{"compound": "Janus SnSSe", "space_group": "P3m1", "method": "HSE06@PBE", "calculated bandgap energy [eV]": 1.40, "observed": "SnSSe (alloy, P-3m1): band gap 1.59 eV (nanostructure, diffuse reflectance)"}